Calculated properties

- Zr$_{2}$Se$_{2}$S (space group C2/m, monoclinic): DFT (r2SCAN) formation energy -1.67 eV per atom
- stannite Cu$_{2}$MgSnS$_{4}$: hybrid DFT (HSE06) computed band gap 1.58 eV [measured: band gap = 1.6 eV]
- CsO$_{2}$ (space group C2/m, monoclinic): DFT (r2SCAN) volume 23.5 Å³ per atom [measured: CsO2 (I4/mmm): volume = 24.55 Å³/atom (diffraction)]
- hexagonal BaCoO$_{3}$: DFT (r2SCAN) bulk modulus 101 GPa